DFT results

Experimentally, Ta2O5 (Pmmm) has a volume of 12.73 Å³/atom (diffraction). We ran MACE-MPA-0 (machine-learned potential) on the tantalum oxide Ta2O5 (space group I4/mmm) and found that its V/N is 19.0 Å^3/atom.

When a nanosheet of Cr2I2ClBr3 (-0.5% biaxial strain in its plane) is calculated with HSE (remark: doubtful), the conduction band minimum below the vacuum level is 4.59 eV.

When the aluminum scandium indium nitride AlScInN3 (space group C2/m) (C2 order with 57% unlike pairs) is calculated with mBJ, the hole effective mass (harmonic mean over directions) is 0.651 m_0.

We ran GGA-PBE on a nanosheet of Zr2Se3S3 (remark: doubtful) and found that its ionisation energy is 5.76 eV.

We ran LDA on FeCoPtNi (space group Pmmm) (+1% uniaxial strain along [010]) and found that its DOS within ~0.2 eV of EF is 0.748 states/eV per atom, its spin polarization near the Fermi level is -32.44 %, its largest local magnetic moment (spin contribution) is 2.815 μB, its strain energy Es is 0.563 meV atom⁻¹ and its uniaxial tensile stress (negative in compression) is 1.777 GPa.

As measured, CaI2 (P-3m1) has a density of 3.956 g/cm³. We ran GGA-PBEsol on the calcium iodide CaI2 (space group Pnnm) and found that its D_calc is 4.090 g/cm³, its mean nearest-neighbor separation is 3.088 Å, its lattice parameter a is 7.009 Å, its lattice parameter b is 7.484 Å, its lattice constant c is 4.550 Å and its average distance from the I site to its 3 nearest neighbors is 3.101 Å.

When the magnesium cobalt oxide Mg2Co3O5 (space group Imm2) is calculated with rigid-ion Morse (force field), the K0 is 120 GPa.

When the copper tin oxide CuSnO2 (space group P4mm) (+1% biaxial strain in the (001) plane, other dimensions held) is calculated with optB88-vdW, the DOS within ~0.2 eV of EF is 0.354 states/eV per atom and the mean Fermi velocity ⟨vF⟩ is 3.733 10⁵ m/s.

When Pt3TeSe5 (space group P3m1) is calculated with optB88-vdW (remark: doubtful: it includes the strain energy of another functional's geometry), the E_form is -0.32 eV per atom.

We ran PET-OMat-S (machine-learned potential) on intermetallic TiWCo6 (space group P4/mmm) and found that its V/N is 11.5 Å^3/atom.

Experimentally, SnO2 (P42/mnm) has a shear modulus of 101 GPa (single crystal, Voigt-Reuss-Hill average of ultrasonic elastic constants), a Young's modulus of 230 GPa (typical, dense ceramic), a C11 of 262 GPa (single crystal, ultrasonic pulse superposition), a C12 of 177.2 GPa (cassiterite (rutile structure), 298 K) and a C13 of 155.5 GPa (cassiterite (rutile structure), 298 K). We ran LDA on tetragonal rutile SnO2 and found that its Hill-averaged shear modulus GH is 91.61 GPa, its VRH-averaged elastic modulus E is 239.6 GPa, its elastic modulus C11 is 246.9 GPa, its elastic modulus C12 is 180.2 GPa and its elastic modulus C13 is 154.9 GPa.

We ran CHGNet 0.3.0 (machine-learned potential) on intermetallic Li2RhPtGa4 (space group R-3m) (+1% biaxial strain in the (0001) plane) and found that its strain energy Es is 0.761 meV atom⁻¹ and its average in-plane normal stress (+ tensile, − compressive) is 0.830 GPa.

We ran GGA-PBE on intermetallic Mo3Mn3IrPd (space group Pm) and found that its E_form is 0.04 eV per atom.

We ran PBEsol+D3(BJ) on Cd4BeSe2Te3 (space group Cm) and found that its computed min. direct gap is 0.546 eV.

We ran Stillinger-Weber (force field) on Hg2SSe (space group P3m1) (-1% biaxial strain in the (0001) plane) and found that its softest optical mode frequency at q = 0 (negative if unstable) is 49.93 1/cm.

When Mn2SeTe (space group P-6m2) (-3.6% uniaxial strain along [0001]) is calculated with GGA-PBEsol, the V/N is 19.2 Å^3/atom.

We ran PET-MAD-S 1.6 (machine-learned potential) on intermetallic Pt3NiAl4 (space group R3) and found that its V/N is 14.0 Å^3/atom.

When V6Ni16GeSi6 (space group Fm-3m) is calculated with GGA-PBE, the V/N is 11.7 Å^3/atom.

When Sc2F3Cl3 (space group P-6m2) is calculated with GGA-PBEsol, the D_calc is 3.446 g/cm³.

In the lab, unstrained PbS0.5Se0.5 (alloy, Fm-3m) shows a band gap of 0.33 eV (300 K). We ran HSE on Pb2SSe (space group R-3m) (+1.5% biaxial strain in the (0001) plane) and found that its computed electronic band gap is 0.55 eV.

When the yttrium tantalum niobium oxide Y2TaNbO8 (space group P2) is calculated with GGA-PBE, the effective mass of electrons is 3.66 m_0.

When the magnesium aluminum nitride Mg3Al2N4 (space group C2/c) is calculated with LDA (remark: doubtful), the hole effective mass (harmonic mean over directions) is 1.496 m_0.

We ran GLLB-SC on Tl2ClI (space group Amm2) (-1.5% uniaxial strain along [100]) and found that its hole effective mass (harmonic mean over directions) is 0.366 m_0.

When unstrained C (diamond, Fd-3m) is measured, the hole mass is 1.1 m_e (300 K). When BC8 C (+2.4% biaxial strain in the (110) plane, other dimensions held) is calculated with r²SCAN, the hole effective mass (harmonic mean over directions) is 0.466 m_0, the strain energy Es is 21.36 meV atom⁻¹ and the average in-plane normal stress (+ tensile, − compressive) is 24.53 GPa.